Simulation summary

1. Co₈N (Fm3̄m, No. 225), +4.5% shear, axes [001] and [110]: DFT (PBEsol) electronic density of states near the Fermi level (within about 0.2 eV) 1.117 states/eV per atom, spin polarization ratio near the Fermi energy -53.95 %, largest atomic spin magnetic moment 1.915 μ_B, energy relative to the unstrained structure 8.304 meV per atom, shear stress 5.980 GPa
2. Ti₂TaZn (P4/mmm, No. 123): DFT (PBEsol) electronic density of states near the Fermi level (within about 0.2 eV) 1.315 states/eV per atom, mean carrier speed at the Fermi energy 2.892 10⁵ m/s, isotropically averaged Drude plasma energy 4.876 eV, basal-plane Drude plasma energy ħω_p 5.381 eV, unscreened plasma frequency along c 3.662 eV, direction-averaged ρλ 7.334 10⁻¹⁶ Ω m²
3. BaZn₂Ge₂ (I4/mmm, No. 139): HISS+SOC electronic density of states near the Fermi level (within about 0.2 eV) 0.110 states/eV per atom
4. VAl (Cmmm, No. 65): vdW-DF-cx electronic density of states near the Fermi level (within about 0.2 eV) 0.618 states/eV per atom, mean carrier speed at the Fermi energy 3.727 10⁵ m/s
5. Ca₂GaSn (P4/mmm, No. 123): hybrid DFT (HSE06) electronic density of states near the Fermi level (within about 0.2 eV) 0.307 states/eV per atom, mean carrier speed at the Fermi energy 10.07 10⁵ m/s
6. MgNbCuNi (F4̄3m, No. 216): DFT (r2SCAN) electronic density of states near the Fermi level (within about 0.2 eV) 0.453 states/eV per atom, mean carrier speed at the Fermi energy 2.887 10⁵ m/s, isotropically averaged Drude plasma energy 2.570 eV, direction-averaged ρλ 24.19 10⁻¹⁶ Ω m²
7. Ni3Sn-type Mn₃Sn: DFT (LDA) electronic density of states near the Fermi level (within about 0.2 eV) 1.407 states/eV per atom, spin polarization ratio near the Fermi energy 69.22 %, largest atomic spin magnetic moment 1.314 μ_B; vs measured: ordered moment = 3 μB (hexagonal, AB-stacked breathing kagome, for Mn, neutron diffraction)
8. Hf₃S₂ (I4/mmm, No. 139): DFT (r2SCAN) electronic density of states near the Fermi level (within about 0.2 eV) 0.289 states/eV per atom
9. MgYAu₂Cd₂ (P3̄m1, No. 164), under biaxial strain of +0.5% in the (0001) plane: MS-PBEl electronic density of states near the Fermi level (within about 0.2 eV) 0.447 states/eV per atom, energy relative to the unstrained structure 0.950 meV per atom, ⟨σ_∥⟩ (tension positive) 1.023 GPa
10. La₂GaAl₂Ge (P6̄m2, No. 187), under biaxial strain of +1% in the (0001) plane: hybrid DFT (HSE06) electronic density of states near the Fermi level (within about 0.2 eV) 0.363 states/eV per atom, energy relative to the unstrained structure 2.852 meV per atom, ⟨σ_∥⟩ (tension positive) 1.826 GPa
11. Co₄Ga₃Ge (P4/mmm, No. 123), -0.5% uniaxial strain parallel to [110]: DFT (PBEsol) electronic density of states near the Fermi level (within about 0.2 eV) 0.544 states/eV per atom, spin polarization ratio near the Fermi energy 30.18 %, largest atomic spin magnetic moment 0.578 μ_B, energy relative to the unstrained structure 0.198 meV per atom, axial stress under uniaxial loading (tensile positive) -0.926 GPa
12. CrB-type YGe (Cmcm, No. 63): DFT (PBEsol) electronic density of states near the Fermi level (within about 0.2 eV) 0.493 states/eV per atom, mean carrier speed at the Fermi energy 4.625 10⁵ m/s
13. RhIn₂ (Cmc2₁, No. 36), +1.5% uniaxial strain parallel to [001]: MS-B86bl electronic density of states near the Fermi level (within about 0.2 eV) 0.383 states/eV per atom
14. TaRh (P2₁/m, No. 11): SG4 electronic density of states near the Fermi level (within about 0.2 eV) 0.665 states/eV per atom, mean carrier speed at the Fermi energy 4.697 10⁵ m/s, isotropically averaged Drude plasma energy 5.416 eV, direction-averaged ρλ 9.317 10⁻¹⁶ Ω m², energy relative to the P4/mmm phase 13.62 meV per atom
15. AlWO4 (Cmmm): mBEEF electronic density of states near the Fermi level (within about 0.2 eV) 0.168 states/eV per atom
16. Sr2CaZn (P4mm): hybrid DFT (HSE06) electronic density of states near the Fermi level (within about 0.2 eV) 0.988 states/eV per atom, mean carrier speed at the Fermi energy 2.700 10⁵ m/s